According to DFT-PBEsol, alpha-SnS (space group Pnma) (-2.25% biaxial strain in the (001) plane) (remark: doubtful: it relaxed to a cell whose proportions differ from the given one's by over 8%) has a volume of 23.1 Å³ per atom. In the lab, unstrained SnS (Pnma) shows a volume of 24.19 Å³/atom (diffraction).
According to WC, Au3Si (space group Cmmm) has a density of states within about 0.2 eV of the Fermi level of 0.449 states/eV per atom and a mean Fermi velocity of 7.091 10⁵ m/s.
According to DFT-r2SCAN, Sr2CoZnO2Se2 (space group P3m1) (-1% uniaxial strain along [11-20]) (remark: not the ground state; without LO-TO splitting) has a highest zone-center phonon frequency of 631 cm⁻¹.
According to r²SCAN+D3(BJ), Ca₂PbBr₆ (space group C2/m) has a shortest distance from Br to its first shell of neighbours of 2.897 Å and a longest distance from Br to its first shell of neighbours of 3.036 Å.